Computed values

We ran DD-RSH-CAM on C20H10N2 [P-1] and found that its calculated smallest direct gap is 2.231 eV.
We ran PBEsol on Mn3Sn [P6_3/mmc] (+3.6% shear deformation between [0001] and [1-100]) and found that its average DOS within approximately ±0.2 eV of the Fermi level is 1.046 states/eV per atom, its degree of spin polarisation around EF is 22.84 %, its largest local magnetic moment (spin contribution) is 1.670 μB, its strain energy per atom is 3.458 meV per atom and its shear stress is 2.087 GPa. Experiment gives unstrained Mn3Sn (P63/mmc) an ordered moment of 3 μB (for Mn, by neutron diffraction).
We ran BEEF-vdW on NaBa3Ta2O9 [P-3m1] and found that its average DOS within approximately ±0.4 eV of the Fermi level is 0.668 states/eV per atom.
When Ta7Co [Pm-3] is calculated with LDA, the calculated energy band gap is 0.0 eV.
When TaMo2CN2 [P3m1] is calculated with PET-OMat-S (machine-learned potential), the B0 is 337 GPa.
We ran rev-vdW-DF2 on In2B2N3As [P3m1] and found that its heat of formation is 0.0 eV atom⁻¹.
We ran SevenNet-0 (machine-learned potential) on Co4AgRu5 [P4/mmm] (-2% uniaxial strain along [100]) and found that its strain energy per atom is 2.116 meV per atom and its uniaxial stress σ (positive in tension) is -2.789 GPa.
When AlSr2NbO6 [P4/mmm] (ordered P4/mmm structure with 67% unlike-atom pairs) is calculated with HSE06@PBE, the calculated energy band gap is 4.1 eV.
When CoNiV2Sb4 [P-3m1] is calculated with PBEsol, the average DOS within approximately ±0.2 eV of the Fermi level is 0.762 states/eV per atom.
We ran PBEsol on Sc2O3 [P6_3/mmc] and found that its theoretical density is 3.793 g/cm3, its average nearest-neighbor distance is 2.052 Å, its cell parameter a is 3.395 Å, its cell parameter along the c axis is 12.10 Å and its mean radius of the first coordination shell around the scandium site is 2.099 Å. Measurements on Sc2O3 (cubic, Ia-3) find a density of 3.864 g/cm³ (298 K).
When Heusler TiCo2Sn [Fm-3m] (+3% biaxial strain in the (110) plane) is calculated with PBEsol, the theoretical density is 8.428 g/cm3, the average nearest-neighbor distance is 2.578 Å, the minimum first-shell distance around Ti is 2.570 Å, the maximum distance from Ti to its first-shell neighbors is 2.693 Å and the (110) out-of-plane strain is -2.351 %. Experimentally, unstrained TiCo2Sn (AlCu2Mn type, Fm-3m) has a density of 8.49 g/cm³ (X-ray density).
When CuAg3Cd2Ge2S4Se4 [C2] is calculated with PBEsol, the heat of formation is -0.3 eV atom⁻¹.
We ran TASK on IrCoAl2 [P4/mmm] and found that its average DOS within approximately ±0.2 eV of the Fermi level is 0.200 states/eV per atom, its Fermi velocity averaged over the Fermi surface is 6.586 10⁵ m/s, its degree of spin polarisation around EF is 42.55 % and its largest local magnetic moment (spin contribution) is 0.565 μB.
We ran PBEsol+SOC on FeIr4In3 [P4/mmm] and found that its average DOS within approximately ±0.2 eV of the Fermi level is 0.514 states/eV per atom, its largest local magnetic moment (spin contribution) is 3.105 μB and its largest orbital moment magnitude on any atom is 0.119 μB.
We ran optPBE-vdW on NbW2Se2Te4 [P3m1] and found that its atomic volume is 26 A^3/atom.
When C6H16Cu2N2O12 [P-1] is calculated with MACE-MPA-0+D3(BJ) (machine-learned potential), the atomic volume is 10 A^3/atom. In experiments on it, the volume is 9.22 Å³/atom (293 K, diffraction).